Computed values

Formula & Symmetry & measured & Theory & Volume [Å3/atom] \\
\hline
NaYS2 & R3m & NaYS2 (R-3m): volume = 22.49 Å³/atom (302 K, diffraction) & r²SCAN & 23.2 \\
Al2Ti4O11 & P-1 & - & HSE06+D3(BJ) & 13.1 \\
CsRbLi2Te2 & P4mm & - & PET-OMat-S (machine-learned potential) & 34.7 \\
LuIn3GaN5 & R3m & - & PET-OMAD-S (machine-learned potential) & 14.8 \\